DFT results

According to r²SCAN+rVV10, Sc5Te4Se4 (space group C2/m, #12) has a shear modulus of 24 GPa and a Young's modulus of elasticity of 63 GPa. According to r²SCAN+U, Sr6MgFe2WO14 (space group P4) has a ρ_calc of 5.74 g/cc and a decomposition energy (negative if stable) of 13 meV per atom. According to r2SCAN meta-GGA, KNa2CuGe3Si (space group Pmn21) has an E_form of -0.2 eV per atom. According to HSE06 hybrid DFT, V5MnNa18Cl36 (space group P2, #3) has an E_form of -1.8 eV per atom. At the r2SCAN meta-GGA level, Co4Si2BP (space group P1, #1) shows a magnetic moment per atom of 0.0 μB per atom. According to r2SCAN meta-GGA, CuZrP2 (space group P4/nmm, #129) has a cell volume per atom of 15 A^3/atom. According to HSE06 hybrid DFT, ZnP2 (space group P41212) has a calculated energy band gap of 2.1 eV. In the lab, it shows a band gap of 2.18 eV (single crystal, 293 K). At the r2SCAN meta-GGA level, CuAu2TaS4 (space group P-42m) shows a shear modulus of 21 GPa and a Young's modulus of elasticity of 53 GPa. According to r2SCAN meta-GGA, DyRuGeSi (space group P21/m) has a shear modulus of 57 GPa and a Young's modulus of elasticity of 149 GPa. According to r²SCAN+rVV10, CaRb2Se2 (space group Ibam, #72) has a cell volume per atom of 38 A^3/atom. According to r²SCAN+rVV10, Al14Na3Ge2 (space group I4/mmm, #139) has a shear modulus of 25 GPa and a Young's modulus of elasticity of 65 GPa. According to r²SCANh, TcW7AgBa23O48 (space group F-43m, #216) has a magnetic moment per atom of 0.0 μB per atom. According to r2SCAN meta-GGA, AlHf3C (space group Pm-3m, #221) has a cell volume per atom of 18 A^3/atom. According to r2SCAN meta-GGA, MgPbTeO6 (space group P321, #150) has an E_form of -1.5 eV per atom. According to r2SCAN meta-GGA, the (0001) face of VNiNaO4 (space group R-3, #148) (slab: large) has a ΔE_H2O* (r2SCAN) of -0.70 eV. At the r2SCAN meta-GGA level, Pt4Zn5Mg3O16 (space group Cm, #8) shows a magnetic moment per atom of 0.0 μB per atom. At the r²SCANh level, RhCu15B16S32 (space group P-4, #81) shows a calculated energy gap including spin-orbit interaction of 1.38 eV, a ρ_calc of 4.16 g/cc and a decomposition energy (negative if stable) of 28 meV per atom. According to r2SCAN meta-GGA, L21 ZrFe2Si has a shear modulus of 126 GPa and a Young's modulus of elasticity of 318 GPa. According to r2SCAN meta-GGA, the (10-11) face of GaTi2C MAX phase has a surface energy σ of 2.2 J/m2. At the DFT (PBEsol) level, the (106) face of NbTi3LaN5 (space group Pmmn, #59) shows an E_vac − EF of 3.0 eV. At the r2SCAN meta-GGA level, Co4ScSi2 (space group P42/mnm, #136) shows a magnetic moment per atom of 0.8 μB per atom. At the DD-RSH-CAM with spin-orbit coupling level, HgCdF4 (space group P4/mmm) shows a calculated minimum direct energy gap less the fundamental gap with the dielectric-dependent range-separated hybrid DD-RSH-CAM of 0.00 eV. At the r2SCAN meta-GGA level, HgAg3 (space group P2/m, #10) shows a cell volume per atom of 18 A^3/atom. According to r²SCAN+rVV10, SnCd10Mg4Te16 (space group I-42m, #121) has a shear modulus of 13 GPa and a Young's modulus of elasticity of 34 GPa. According to r²SCAN+rVV10, Cs3Ta18W12Sn2Sb4 (space group C2/m) has an E_form of -0.1 eV per atom. At the DFT (PBEsol) level, Pd7Nb3Te2 (space group Immm, #71) shows a K0 of 64 GPa. At the r²SCAN+rVV10 level, scheelite-type TcTlO4 shows a cell volume per atom of 17 A^3/atom. At the RPBE level, the (100) face of Pd2Ca2Sb (space group Immm, #71) shows an Ead of H using RPBE of -0.24 eV, a ΔE_CO* (RPBE) of -0.94 eV and a H adsorption energy minus CO adsorption energy (RPBE) of 0.70 eV. At the HSE06 hybrid DFT level, Gd2Ti2O5Se2 (space group I4/mmm) shows a calculated energy band gap of 1.3 eV. According to r²SCAN+rVV10, In5AgSe8 (space group Pmma, #51) has a magnetic moment per atom of 0.0 μB per atom. According to r2SCAN meta-GGA, PdTi6Ge (space group Pm-3, #200) has a shear modulus of 62 GPa and a Young's modulus of elasticity of 162 GPa. At the r2SCAN meta-GGA level, Pd18P23S13 (space group P1, #1) shows a cell volume per atom of 18 A^3/atom.